Calculated properties

ordered In0.2Ga0.8As in Cm, neutral V_As center (site 3 of 5), calculated in a cell of 30 atoms by HSE03 (remark: doubtful: a missing or small moment may come from starting with too little spin, or none) -> calculated widest band gap in the vicinity of the Fermi level 0.215 eV, calculated ε(lowest unoccupied) − ε(highest occupied) 0.000 eV, net spin magnetisation per cell 0.000 μB, largest local spin magnetic moment μ_spin 0.000 μB; vs experimental value: In0.2Ga0.8As (alloy, F-43m): band gap = 1.13 eV (film, 300 K, direct, epitaxial single crystal on (100) GaAs, n = 1e17 to 1e18 cm-3, electroreflectance)
gadolinium orthoaluminate perovskite, Si_Al center, substituted fraction x = 1/8 by r2SCAN meta-GGA -> calculated widest band gap in the vicinity of the Fermi level 5.139 eV, calculated ε(lowest unoccupied) − ε(highest occupied) 0.000 eV; vs experimental value: undoped GdAlO3 (Pnma): optical gap = 7.08 eV (host exciton energy)
KHO in P2_1/c by DFT (PBEsol) -> calculated widest band gap in the vicinity of the Fermi level 3.885 eV, calculated ε(lowest unoccupied) − ε(highest occupied) 3.885 eV
chalcopyrite magnesium silicon diphosphide, Zn_Si center, substituted fraction x = 1/16 by r2SCAN+rVV10 -> calculated widest band gap in the vicinity of the Fermi level 1.340 eV, calculated ε(lowest unoccupied) − ε(highest occupied) 0.000 eV; vs experimental value: undoped MgSiP2 (chalcopyrite, I-42d): band gap = 2.34 eV (UV-vis-NIR transmittance)
RhSbSe4, 2D form by HSE06 hybrid DFT -> calculated widest band gap in the vicinity of the Fermi level 1.231 eV, calculated ε(lowest unoccupied) − ε(highest occupied) 1.231 eV
K2TeI4 in I4/mmm, Se_I center, substituted fraction x = 1/16 by N12-SX -> calculated widest band gap in the vicinity of the Fermi level 1.210 eV, calculated ε(lowest unoccupied) − ε(highest occupied) 1.031 eV, net spin magnetisation per cell 1 μB, largest local spin magnetic moment μ_spin 0.392 μB
InGa5P4As2 in C222, Sn_Ga center (site 1 of 3), substituted fraction x = 1/10 by vdW-DF2 -> calculated widest band gap in the vicinity of the Fermi level 0.507 eV, calculated ε(lowest unoccupied) − ε(highest occupied) 0.000 eV
Cs3YF6 in P-1 by r2SCAN meta-GGA -> calculated widest band gap in the vicinity of the Fermi level 6.943 eV, calculated ε(lowest unoccupied) − ε(highest occupied) 6.943 eV
Rb2PdHg2Cl8 in C2/m, neutral Pd_Hg center, calculated in a cell of 26 atoms by optB88-vdW -> calculated widest band gap in the vicinity of the Fermi level 0.860 eV, calculated ε(lowest unoccupied) − ε(highest occupied) 0.860 eV
Sc2CoSnO6 in R3, S_O center (site 1 of 2), substituted fraction x = 1/24 by r2SCAN meta-GGA -> calculated widest band gap in the vicinity of the Fermi level 1.736 eV, calculated ε(lowest unoccupied) − ε(highest occupied) 1.736 eV
ordered Ge0.75Si0.25 in P3, Sb_Si center (site 1 of 3), Sb doping level: 16.7% by HSE06 hybrid DFT -> calculated widest band gap in the vicinity of the Fermi level 0.448 eV, calculated ε(lowest unoccupied) − ε(highest occupied) 0.000 eV
Na2GeHfSe4 in P2/m, neutral Hf_Na center (site 1 of 2), calculated in a cell of 32 atoms by mBJ -> calculated widest band gap in the vicinity of the Fermi level 1.125 eV, calculated ε(lowest unoccupied) − ε(highest occupied) 0.000 eV
Ga3BP4 in P-4m2, Sn substituting for Ga (site 2 of 2), 1 in 12 by HSE06 hybrid DFT (remark: doubtful) -> calculated widest band gap in the vicinity of the Fermi level 1.370 eV, net spin magnetisation per cell 0.000 μB, largest local spin magnetic moment μ_spin 0.000 μB
Rb3TeF in Pm-3m, Sb_Te center, substituted fraction x = 1/7 by DFT (PBEsol) -> calculated widest band gap in the vicinity of the Fermi level 1.626 eV, calculated ε(lowest unoccupied) − ε(highest occupied) 0.000 eV
Al2B5N7 in Cm, Sn substituting for Al, 1 in 6 by GFN1-xTB (tight binding) (remark: doubtful) -> calculated widest band gap in the vicinity of the Fermi level 1.289 eV
Ra2Sn in Fm-3m, neutral Sn_Ra center, calculated in a cell of 24 atoms by HISS+SOC (remark: doubtful) -> calculated widest band gap in the vicinity of the Fermi level 0.387 eV, calculated ε(lowest unoccupied) − ε(highest occupied) 0.387 eV